Computed values

| Formula | Symmetry | Functional | Remark | E_f [eV/atom] | observed |
|---|---|---|---|---|---|
| AuCu2Sn | Amm2 | MACE-MPA-0 (machine-learned potential) | - | 0.01 | - |
| GeO8Si2Sn | Immm | rSCAN | - | -2.32 | - |
| HfPtSi4 | Amm2 | RPBE | doubtful: it includes the strain energy of another functional's geometry | -0.18 | - |
| LiReO4 (lithium rhenate(VII)) | Fd-3m | r2SCAN meta-GGA | - | -1.95 | LiReO4 (phase not stated): formation enthalpy -253.4 kcal/mol (298 K) |
| Ta2CN | Imm2 | DFT (PBE) | - | -0.72 | - |
| CdTiO3 | R3c | SevenNet-l3i5 (machine-learned potential) | - | -2.23 | CdTiO3 (R-3): formation enthalpy -1231 kJ/mol (298 K, Barin's thermochemical tables) |
| Sb2Ti3W3 | R32 | r2SCAN meta-GGA | - | -0.16 | - |
| Ge3Ni3RuSi | Pm | vdW-DF-cx | doubtful: it includes the strain energy of another functional's geometry | -0.33 | - |
| Co2Si2Y3 | Pbcm | DFT (PBE) | - | -0.65 | - |
| C2SiTa | P6_3mc | DFT (PBE) | - | 0.08 | - |
| Ge4Si3Sn | I2_12_12_1 | optB88-vdW | doubtful: it includes the strain energy of another functional's geometry | 0.08 | - |
| O6PbSnSr2 | Fm-3m | r2SCAN meta-GGA | - | -2.15 | - |
| InBeP | P4/nmm | PET-OMat-S (machine-learned potential) | - | -0.13 | - |
| TaW3Si8 | Immm | r2SCAN meta-GGA | - | -0.31 | - |
| EuGe2-type calcium disilicide | - | LAK | - | -0.31 | CaSi2 (R-3m): formation enthalpy -151 kJ/mol |
| Sc3Y2N5 | I4/mmm | DFT (PBEsol) | doubtful: it includes the strain energy of another functional's geometry | -1.94 | - |